First-principles data

formula & symmetry & lab value & method & remark & result \\
\hline
N$_4$Sc$_3$Zr & Pm-3m & - & DFT-PBE & doubtful & density of electronic states g(E) within roughly 0.4 eV on either side of the Fermi level 0.148 states/eV per atom \\
AlB2-type B$_2$Ti & - & shear modulus 263 GPa (isotropic average), Young's modulus 570 GPa (ceramic, hot-pressed), C11 690 GPa (hexagonal, single crystal, 298 K), C12 56.5 GPa (single crystal, 300 K, rectangular parallelepiped resonance), C13 93 GPa (single crystal, dynamic resonance) & DFT-PBEsol & - & density of electronic states g(E) within roughly 0.4 eV on either side of the Fermi level 0.130 states/eV per atom; G$_{Hill}$ 269.6 GPa; VRH-averaged elastic modulus E 604.4 GPa; stiffness matrix element C11 676.0 GPa; stiffness matrix element C12 71.69 GPa; stiffness matrix element C13 110.5 GPa \\
AlRh$_4$Zn$_3$ & Im-3m & - & DFT-PBEsol & - & density of electronic states g(E) within roughly 0.4 eV on either side of the Fermi level 0.571 states/eV per atom; G$_{Hill}$ 94.95 GPa; VRH-averaged elastic modulus E 246.7 GPa; maximum zone-centre phonon frequency ω$_{max}$ of the modelled cell 303.7 1/cm; mixing energy relative to RhZn and RhAl in the Pm-3m structure -27.00 meV per atom; VRH Poisson's ratio 0.299 \\
Mg2Pb & Fm-3m & - & AM05 & - & density of electronic states g(E) within roughly 0.4 eV on either side of the Fermi level 0.117 states/eV per atom \\
body-centered cubic V & - & - & DFT (LDA) & - & density of electronic states g(E) within roughly 0.4 eV on either side of the Fermi level 1.520 states/eV per atom \\
rutile WO2 & P42/mnm & - & RPBE & - & density of electronic states g(E) within roughly 0.4 eV on either side of the Fermi level 0.261 states/eV per atom \\
Au$_2$Bi & Fd-3m & - & DFT-r2SCAN & - & density of electronic states g(E) within roughly 0.4 eV on either side of the Fermi level 0.245 states/eV per atom \\
Au & Fm-3m & - & LDA (VWN) & - & density of electronic states g(E) within roughly 0.4 eV on either side of the Fermi level 0.306 states/eV per atom \\
hexagonal B$_2$Ta & - & - & SCAN & doubtful & density of electronic states g(E) within roughly 0.4 eV on either side of the Fermi level 0.295 states/eV per atom \\
Al$_4$As$_3$N & P-43m & - & DFT (LDA) & doubtful & density of electronic states g(E) within roughly 0.4 eV on either side of the Fermi level 0.073 states/eV per atom \\
B2 AlOs & - & - & LAK & - & density of electronic states g(E) within roughly 0.4 eV on either side of the Fermi level 0.641 states/eV per atom \\
CdO$_2$Zn & P4/mmm & - & DFT-PBE & doubtful & density of electronic states g(E) within roughly 0.4 eV on either side of the Fermi level 0.043 states/eV per atom \\
CaPb & P4/mmm & - & DFT-PBEsol & - & density of electronic states g(E) within roughly 0.4 eV on either side of the Fermi level 0.449 states/eV per atom; G$_{Hill}$ 19.90 GPa; VRH-averaged elastic modulus E 50.83 GPa; maximum zone-centre phonon frequency ω$_{max}$ of the modelled cell 191.1 1/cm; VRH Poisson's ratio 0.277; v$_L$ (polycrystal) 3.005 km s⁻¹ \\
C$_4$Nb$_3$Ta & Pm-3m & - & PW91 & doubtful & density of electronic states g(E) within roughly 0.4 eV on either side of the Fermi level 0.345 states/eV per atom \\
CdTl & P4/mmm & - & DFT (LDA) & - & density of electronic states g(E) within roughly 0.4 eV on either side of the Fermi level 0.402 states/eV per atom \\
α-Al & - & - & DFT-PBE & - & density of electronic states g(E) within roughly 0.4 eV on either side of the Fermi level 0.409 states/eV per atom \\